## CaTa2O6 (Pnma)
DFT-PBE results
unit cell dimension a: 11.201 Å
cell length b: 7.568 Å
unit cell dimension c: 5.414 Å
observed: a = 11.068, b = 7.505, c = 5.378 Å (diffraction, on the paper's own axes)

## hexagonal RbSc(SeO₃)₂ (P6₃mc, No. 186), with r2SCAN cell and atomic positions
QSGW with the vertex results
calculated direct gap Eg^dir: 8.20 eV
observed: optical gap 4.9 eV (298 K, UV-vis diffuse reflectance)